Calculated properties

With DFT (r2SCAN), we obtain for hexagonal GaAgSc (space group P-6m2, no. 187) (uniaxial strain ε = -0.75% along [1-100]) an average strain perpendicular to the loading direction of 0.233 %.

Calculations on tetragonal PtNb (space group P4/mmm, no. 123) (using the NbRh cell parameters) with hybrid DFT (HSE06) yield a calculated bandgap energy of 0.00 eV. When unstrained PtNb (phase not stated) is measured, the band gap is 0 eV (a metal, no gap).

Calculations on monoclinic GaCoMn4 (space group C2/m, no. 12) with PET-OMat-S (machine-learned potential) yield a maximum zone-centre phonon frequency ω_max of the modelled cell of 289.2 cm^-1.

With DFT (LDA), we obtain for SrCaAuSb (space group F-43m) a bulk modulus B of 52 GPa.

With hybrid DFT (HSE06), we obtain for trigonal CuCd2Pt3 (space group P-3m1, no. 164) a calculated bandgap energy of 0.00 eV.

Calculations on triclinic ZnCdMgSe2S (space group P1, no. 1) with hybrid DFT (HSE06) yield a harmonic mean of the directional hole effective masses of 0.409 m_e, a GH of 21.13 GPa, a modulus of elasticity (Hill average) of 56.36 GPa, a maximum zone-centre phonon frequency ω_max of the modelled cell of 336.2 cm^-1, a mixing enthalpy with respect to Cm MgCdZnSe3 and Cm MgCdZnS3 of 0.535 meV/atom and a ν (Hill average) of 0.334.

With hybrid DFT (HSE06), we obtain for tetragonal AuTi3 (space group P4/mmm, no. 123) a volume of 17.0 Å³/atom. Experiment gives AuTi3 (Pm-3m) a volume of 17.83 Å³/atom (diffraction).

Calculations on Hg7S4Se3 (space group R3m) with PET-OMat-S (machine-learned potential) yield a volume of 28.6 Å³/atom.

Calculations on cubic PbBaO3 (space group Pm-3m, no. 221) with hybrid DFT (HSE06) yield a calculated bandgap energy of 0.00 eV.

Calculations on tetragonal SnFeMn2 (space group P4/mmm, no. 123) with DFT (PBEsol) yield a magnetic moment per atom of 1.52 μB/atom. Measurements on SnFeMn2 (alloy, P63/mmc) find a saturation moment per atom of 1.045 μB (5 K, neutron powder diffraction).

Calculations on rhombohedral Pb3MgS3Se (space group R3m, no. 160) with BEEF-vdW yield a volume of 26.0 Å³/atom.

With MS2, we obtain for rhombohedral AlTi2C (space group R3m, no. 160) a volume of 13.8 Å³/atom.

Calculations on Si4As7N (space group R3) with DFT (r2SCAN) yield a calculated bandgap energy of 0.00 eV.

With Tersoff (force field), we obtain for wurtzite BeO (space group P63mc, no. 186) (+2% equibiaxial strain in (10-10)) a strain energy of 9.202 meV/atom and an average in-plane stress (tensile positive) of 9.638 GPa.

With DFT (r2SCAN), we obtain for rhombohedral NbCsCl6 (space group R-3, no. 148) (at p = 8 GPa) a calculated bandgap energy of 2.25 eV.

With DFT (r2SCAN), we obtain for CsCl-type InPd a volume of 17.5 Å³/atom.